Calculated properties

- MgPt3 (space group Pm-3m): PET-OMat-S (machine-learned potential) E_f -0.59 eV/atom; vs expt.: formation enthalpy -178 kJ/mol (at 298 K, by solution calorimetry)
- MnSn2O2Cl2 (space group C2/m): vdW-DF-cx (remark: not the ground state; doubtful: it includes the strain energy of another functional's geometry) E_f -1.35 eV/atom
- SnSi3CGe3 (space group Amm2, No. 38): GGA-PBEsol E_f 0.37 eV/atom
- TbRh2Ge2 (space group I4/mmm, No. 139): MACE-MPA-0 (machine-learned potential) E_f -0.90 eV/atom
- Ir2Cu2S5O (space group P1): optPBE-vdW (remark: doubtful: it includes the strain energy of another functional's geometry) E_f -0.39 eV/atom
- Hf6Sb2As (space group P-62m, No. 189): PET-OMat-S (machine-learned potential) E_f -0.54 eV/atom
- Rb2Cs2Au8AsP3 (space group C222): r²SCAN E_f -0.47 eV/atom
- Mg8Ag2In (space group Imm2, No. 44): r2SCAN+D3(BJ) E_f -0.10 eV/atom
- Cs2PbZn2S4 (space group C2/m, No. 12): r²SCAN E_f -1.09 eV/atom
- Mg2SeTe (space group R3m, No. 160): GGA-PBEsol E_f -1.00 eV/atom
- AuInSn (space group F-43m, No. 216): PET-OMat-S (machine-learned potential) E_f -0.19 eV/atom
- BaAg2SnTeS2Se (space group P1, No. 1): r²SCAN E_f -0.83 eV/atom
- RbSb (space group P21/c): optPBE-vdW (remark: doubtful: it includes the strain energy of another functional's geometry) E_f -0.49 eV/atom; vs expt.: RbSb (P212121): formation enthalpy -100 kJ/mol, or -0.5182 eV/atom (298.15 K, National Bureau of Standards selected value)
- KHoS2 (space group R-3m): PET-OMat-S (machine-learned potential) (remark: not the ground state) E_f -1.90 eV/atom
- HfZrTiTeSe5 (space group Cm): SevenNet-0 (machine-learned potential) (remark: doubtful: it includes the strain energy of another functional's geometry) E_f -1.19 eV/atom
- Fr2NiH2F2 (space group Fmmm, No. 69): r²SCAN E_f -1.33 eV/atom
- Rb2RuI6 (space group Fm-3m): r2SCAN+rVV10 (remark: doubtful: it includes the strain energy of another functional's geometry) E_f -1.09 eV/atom
- CaCo4Sn6 (space group I-42m, No. 121): GGA-PBEsol E_f -0.31 eV/atom
- Ra2MgF6 (space group I4/mmm, No. 139): PET-MAD-S 1.6 (machine-learned potential) E_f -4.06 eV/atom
- Cd4SeTe3 (space group Amm2, No. 38): GGA-PBEsol E_f -0.41 eV/atom
- Ti2PtSi2 (space group P4/mbm, No. 127): r²SCAN E_f -0.95 eV/atom
- YHf5N6 (space group C2/m): GGA-PBEsol E_f -1.88 eV/atom
- Na3BiO4 (space group P2/c, No. 13): DFT-LDA (remark: doubtful: it includes the strain energy of another functional's geometry) E_f -1.64 eV/atom; vs expt.: formation enthalpy -288 kcal/mol (298 K)
- Ba3MgCd3Au4 (space group Cm, No. 8): SevenNet-0 (machine-learned potential) E_f -0.60 eV/atom